DFT results

## BaPb2P2 in P-3m1
PET-OMat-S (machine-learned potential) results
bulk modulus B: 30 GPa

## Zn2HfSiO6 in R3
MACE-MPA-0 (machine-learned potential) results
bulk modulus B: 128 GPa

## L12 Ni3Pt
DFT (PBE) results
bulk modulus B: 204 GPa

## ScLuO3 in R-3c
DFT (PBEsol) results
bulk modulus B: 141 GPa

## β-Mg2Si
DFT (PBEsol) results
bulk modulus B: 56 GPa
measured: bulk modulus = 55 GPa

## In5GaSe5S in P3m1
SevenNet-l3i5+D3(BJ) (machine-learned potential) results
bulk modulus B: 30 GPa

## ZnTlAlO4 in R3m
SevenNet-l3i5+D3(BJ) (machine-learned potential) results
bulk modulus B: 151 GPa

## ScTaO4 in Cmmm
DFT (PBEsol) results
bulk modulus B: 203 GPa

## Ta in Im-3m
DFT (PBEsol) results
bulk modulus B: 211 GPa
measured: bulk modulus = 200 GPa

## ZrSiC2 in Pm
PET-OMat-S (machine-learned potential) results
bulk modulus B: 177 GPa

## Ti2VCN2 in C2/m, C2/m order
PET-MAD-S 1.6 (machine-learned potential) results
bulk modulus B: 270 GPa

## Ba in Im-3m
PW91 results
bulk modulus B: 9 GPa
measured: bulk modulus = 10.3 GPa (300 K)